Crystal	Symmetry	Method	Remark	Result	lab value
(NH₄)₂(HSO₄)(H₂PO₄)	P2₁	the RPA on formation and cohesion (on r2SCAN's orbitals)	-	formation energy in the random phase approximation -1.08 eV/atom; E_coh (RPA) 3.73 eV/atom	-
Heusler Co2TiSn	Fm-3m	the RPA on formation and cohesion (on r2SCAN's orbitals)	from ferromagnetic hcp Co, hcp Ti and white Sn	formation energy in the random phase approximation -0.368 eV/atom	formation enthalpy -154 kJ/mol (powder, 298 K, high-temperature direct synthesis calorimetry)
Sr₂La₂O₅	Cmcm	the RPA on formation and cohesion (on r2SCAN's orbitals)	-	formation energy in the random phase approximation -3.28 eV/atom	-
Nb₂Fe₃Co	P6₃/mmc	the RPA on formation and cohesion (on r2SCAN's orbitals)	from ferromagnetic hcp Co	formation energy in the random phase approximation -0.118 eV/atom	-
Ta₃GaSi	Pmc2₁	the RPA on formation and cohesion (on r2SCAN's orbitals)	-	formation energy in the random phase approximation -0.475 eV/atom; E_coh (RPA) 6.76 eV/atom	-
orthorhombic cobalt monophosphide	-	the RPA on formation and cohesion (on r2SCAN's orbitals)	from ferromagnetic hcp Co	formation energy in the random phase approximation -0.46 eV/atom	formation enthalpy -146 kJ/mol (298 K)
Mg₂CdO₃	P3̄m1	the RPA on formation and cohesion (on r2SCAN's orbitals)	-	formation energy in the random phase approximation -2.41 eV/atom; E_coh (RPA) 4.26 eV/atom	-
B6O	R-3m	the RPA on formation and cohesion (on r2SCAN's orbitals)	-	formation energy in the random phase approximation -0.75 eV/atom; E_coh (RPA) 5.90 eV/atom	-
AgPtO₂	P2/m	the RPA on formation and cohesion (on r2SCAN's orbitals)	-	formation energy in the random phase approximation -0.39 eV/atom; E_coh (RPA) 3.70 eV/atom	-
HfWO4	C2/m	the RPA on formation and cohesion (on r2SCAN's orbitals)	-	formation energy in the random phase approximation -2.75 eV/atom; E_coh (RPA) 6.85 eV/atom	-
Ca₂As	I4/mmm	the RPA on formation and cohesion (on r2SCAN's orbitals)	from grey As	formation energy in the random phase approximation -1.04 eV/atom	-
TaVNi	Amm2	the RPA on formation and cohesion (on r2SCAN's orbitals)	-	formation energy in the random phase approximation -0.184 eV/atom	-
Zr3Tc2Zn	P-3m1	the RPA on formation and cohesion (on r2SCAN's orbitals)	from hcp Zr	formation energy in the random phase approximation -0.38 eV/atom	-
LaWN3	R3c	the RPA on formation and cohesion (on r2SCAN's orbitals)	-	formation energy in the random phase approximation -1.02 eV/atom	-
HfFe₄As₂	P4₂/mnm	the RPA on formation and cohesion (on r2SCAN's orbitals)	from grey As	formation energy in the random phase approximation -0.319 eV/atom	-
LaPt2Si2	P4/nmm	the RPA on formation and cohesion (on r2SCAN's orbitals)	-	formation energy in the random phase approximation -1.09 eV/atom	-